With HSE, we obtain for InAlO3 in Pna21 a smallest vertical energy difference, up to 5 eV, between the electron band and the next band near the conduction band edge in HSE06 of 2.05 eV. With r²SCAN+U, we obtain for NiGe2F6 in Pa-3, no. 205 a cell volume per atom of 16.3 Å³ per atom. Calculations on TiAl12 in Cmmm with r²SCAN yield a magnetization M of 0.00 μ_B/atom. With r²SCAN, we obtain for Ba3MgGe2O8 in P-3 a B0 of 91 GPa. With r²SCAN, we obtain for Al3BC in P63/mmc a shear modulus of 141 GPa and a Young's modulus of 324 GPa. Calculations on Sc4ZrC4 in I4/m, no. 87 with r²SCAN yield a formation enthalpy of -0.54 eV/atom. With r²SCAN, we obtain for Ti4Hg2InC3 in R3m a cell volume per atom of 14.6 Å³ per atom. Calculations on ReOsGaSi2 in I4mm, no. 107 with r²SCAN yield a formation enthalpy of -0.30 eV/atom. Calculations on As2S3 in P21/c, no. 14 with DD-RSH-CAM yield a bandgap calculated with the DD-RSH-CAM functional of 2.69 eV. When it is measured, the band gap is 2.7 eV (monoclinic alpha (orpiment), optical absorption). Calculations on Sr2ScGaSe5 in Cmc21, no. 36 with HSE yield a calculated band gap of 2.24 eV. Calculations on K2Mg4TiF14 in C2/m, no. 12 with r²SCAN yield a ρ_calc of 3.09 g/cm³, an E_compound − E_competing phases of 14 meV per atom and a cohesive energy Ec of 4.91 eV/atom. With r²SCAN, we obtain for a Sc3HfSiO4(AsO4)3(112) slab in P-4m2, no. 115 a surface energy per unit area of 1.88 J/m². Calculations on BaSn3O4 in P-62c, no. 190 with r²SCAN yield a formation enthalpy of -1.86 eV/atom. Calculations on the (10-10) surface of Sr3ZrGe2O9 in P-3m1 with r²SCAN yield an ionisation energy of 6.69 eV. Calculations on Sr4La12Ni16Sn29Sb3 in Cmm2, no. 35 with r²SCAN yield a magnetization M of 0.00 μ_B/atom. Calculations on GaTi36O18 in P3m1, no. 156 with r²SCAN (remark: the magnetic order is undecided) yield a site magnetic moment (max.) of 0.12 Bohr magnetons, a saturation magnetisation μ_0M_s of 0.00 T, a spin polarization ratio at the Fermi energy (absolute value) of 2 % and an E(lowest non-FM order) − E(FM) of 0.0 meV per magnetic atom. Calculations on a Zr6ZnSb2(10-10) slab in P-62m, no. 189 with r²SCAN yield a surface energy per unit area of 1.69 J/m². With r²SCAN+rVV10, we obtain for ordered Na0.5Li0.5Ga2 in Immm, no. 71 a magnetization M of 0.00 μ_B/atom. Calculations on a Tl4Au3Te4(11-1) slab in C2/m, no. 12 with r²SCAN+rVV10 yield a surface energy per unit area of 0.36 J/m². With r²SCAN, we obtain for the neutral O vacancy in Cs2Mo3O10 in C2/c, no. 15 (O-rich) an E_f of 3.56 eV. Calculations on MnFe2Co3 in P-3m1, no. 164 with r²SCAN yield a magnetization M of 2.33 μ_B/atom. With r²SCAN+rVV10, we obtain for a CsY2CuSe4(130) slab in Cmcm, no. 63 an ionisation energy of 4.30 eV. With r²SCAN, we obtain for ZnTaNbO6 in Pbcn a shear modulus of 57 GPa and a Young's modulus of 154 GPa. With r²SCAN+rVV10, we obtain for the (001) surface of CdZn3As2Cl2 in Pmc21 a surface energy per unit area of 0.28 J/m².